{"formula": "As2 Ge1 Pb1", "sg": "No. 160", "xc": "PBE+D3(BJ)", "density of states within about 0.2 eV of the Fermi energy [states/eV per atom]": 0.164, "average Fermi velocity [10⁵ m/s]": 3.469}
{"formula": "F6 Ir1 Li1", "sg": "No. 148", "xc": "MACE-MPA-0 (machine-learned potential)", "volume per atom [A^3/atom]": 14, "experiment": "volume = 12.60 Å³/atom (diffraction)"}
{"formula": "Co9 Ni2 Pt1", "sg": "No. 123", "xc": "r2SCAN+rVV10", "remark": "doubtful: it includes the strain energy of another functional's geometry", "ΔH_f [eV atom⁻¹]": 0.0}
{"formula": "YTe3", "sg": "Cmcm", "xc": "PBE+D3(BJ)", "density of states within about 0.2 eV of the Fermi energy [states/eV per atom]": 0.236}
{"formula": "Mg1 W1", "sg": "No. 65", "case": "+0.75% (001) biaxial strain", "xc": "PBEsol", "density of states within about 0.2 eV of the Fermi energy [states/eV per atom]": 0.552, "average Fermi velocity [10⁵ m/s]": 4.993, "total energy per atom referenced to zero strain [meV atom⁻¹]": 2.157, "mean biaxial stress (tension positive) [GPa]": 2.953}
{"formula": "Pt2 S5 Se3 Ta2", "sg": "No. 6", "xc": "PBE+D3(BJ)", "average distance from the Pt site to its 6 nearest neighbors [Å]": 2.491}
{"formula": "C3 Hf1 Ta2", "sg": "No. 164", "xc": "r2SCAN", "density of states within about 0.2 eV of the Fermi energy [states/eV per atom]": 0.258}
{"formula": "ordered W₀.₅Mo₀.₅S₂", "sg": "No. 187", "case": "at 0.5 GPa", "xc": "GFN1-xTB (tight binding)", "lowest zone-centre optic mode frequency (negative when imaginary) [1/cm]": 24.08}
{"formula": "Hf1 O9 Pb3 Ti2", "sg": "No. 65", "case": "at 4 GPa", "xc": "BLYP", "harmonic average of the effective mass of holes over crystal directions [m_0]": 0.511}
{"formula": "Hf1 S1 Se3 Ta1", "case": "2D sheet", "xc": "r2SCAN", "computed E_gap [eV]": 0.0}
{"formula": "TiNbRu4Al2", "sg": "P4/mmm", "xc": "PBE", "ΔH_f [eV atom⁻¹]": -0.7}
{"formula": "Fe6CoPtNi2", "sg": "P4mm", "xc": "WC", "density of states within about 0.2 eV of the Fermi energy [states/eV per atom]": 0.935, "spin polarization ratio near the Fermi energy [%]": -38.94, "largest single-site spin moment (m_max) [μ_B]": 2.714}
{"formula": "Ni", "sg": "Fm-3m", "xc": "PBE", "volume per atom [A^3/atom]": 11, "experiment": "volume = 10.94 Å³/atom (diffraction)"}
{"formula": "ordered Sn₀.₁Si₀.₄Ge₀.₅", "sg": "No. 119", "xc": "GFN1-xTB (tight binding)", "Debye temperature derived from elastic moduli [K]": 328.5}
{"formula": "Sr2CdAlBi4", "sg": "I-4m2", "case": "-1.5% biaxial strain in the (001) plane", "xc": "CHGNet 0.3.0 (machine-learned potential)", "remark": "doubtful: it relaxed to a cell whose proportions differ from the given one's by over 8%", "volume per atom [A^3/atom]": 31}
{"formula": "Al1 As1 B1 N1", "sg": "No. 160", "xc": "PET-OMat-S (machine-learned potential)", "compression modulus [GPa]": 143}
{"formula": "sodium carbonate (Na₂CO₃)", "sg": "No. 12", "xc": "PBEsol", "computed E_gap [eV]": 4.0}
{"formula": "cubic perovskite barium zirconate", "case": "ε_[001] = +2.25%, uniaxial", "xc": "PBE", "electron band mass [m_0]": 0.51}
{"formula": "indium monosulfide (InS)", "sg": "No. 194", "xc": "GW (G0W0@PBE)", "computed E_gap [eV]": 1.5, "experiment": "InS (orthorhombic, Pnnm): band gap = 1.9 eV"}
{"formula": "WMo3", "sg": "Cmmm", "xc": "EAM (force field)", "volume per atom [A^3/atom]": 16}
{"formula": "ordered Al₀.₅Ga₀.₅As", "sg": "No. 115", "case": "-0.8% (001) biaxial strain", "xc": "PBEsol", "total energy per atom referenced to zero strain [meV atom⁻¹]": 1.088, "mean biaxial stress (tension positive) [GPa]": -0.913}
{"formula": "wurtzite gallium arsenide", "xc": "LAK", "compression modulus [GPa]": 66, "experiment": "GaAs (zincblende, F-43m): bulk modulus = 77 GPa"}
{"formula": "InAlPSb", "sg": "R3m", "case": "+1.5% biaxial strain in the (0001) plane", "xc": "PBE", "out-of-plane strain ε_⊥ for the (0001) orientation [%]": -0.779}
{"formula": "MgZnGe2O6", "sg": "Pmc21", "xc": "rigid-ion Morse (force field)", "volume per atom [A^3/atom]": 9}
{"formula": "Ge2 Pb1 Si1", "sg": "No. 115", "case": "+1% uniaxial deformation along [110], cell otherwise fixed", "xc": "AM05", "total energy per atom referenced to zero strain [meV atom⁻¹]": 0.659, "longitudinal stress in uniaxial tension (+) or compression (−) [GPa]": 0.824}
{"formula": "Be12 V1", "sg": "No. 139", "case": "-0.5% (001) biaxial strain", "xc": "PET-OMat-S (machine-learned potential)", "volume per atom [A^3/atom]": 8}
{"formula": "C1 Nb2 O2 Ta1", "sg": "No. 8", "xc": "TPSS", "density of states within about 0.2 eV of the Fermi energy [states/eV per atom]": 0.524}
{"formula": "Be2RuPt", "sg": "P4/mmm", "case": "at 4 GPa", "xc": "PBEsol", "density of states within about 0.2 eV of the Fermi energy [states/eV per atom]": 0.579, "average Fermi velocity [10⁵ m/s]": 5.053}
{"formula": "ordered WGe₀.₅Si₁.₅", "sg": "No. 38", "case": "+3% biaxial strain in (100), no Poisson relaxation", "xc": "r2SCAN", "density of states within about 0.2 eV of the Fermi energy [states/eV per atom]": 0.112}
{"formula": "Bi2 Ni1 O6 Sn1", "sg": "No. 146", "xc": "MACE-MPA-0 (machine-learned potential)", "volume per atom [A^3/atom]": 14}
{"formula": "Cr4CN3", "sg": "Pmmm", "xc": "MACE-MPA-0 (machine-learned potential)", "volume per atom [A^3/atom]": 8}
{"formula": "orthorhombic MgGeN2", "sg": "Pna21", "case": "-0.75% biaxial strain in the (001) plane", "xc": "PBEsol", "computed E_gap [eV]": 2.9, "experiment": "MgGeN2 (Pna21): band gap = 4.28 eV (film, optical transmittance)"}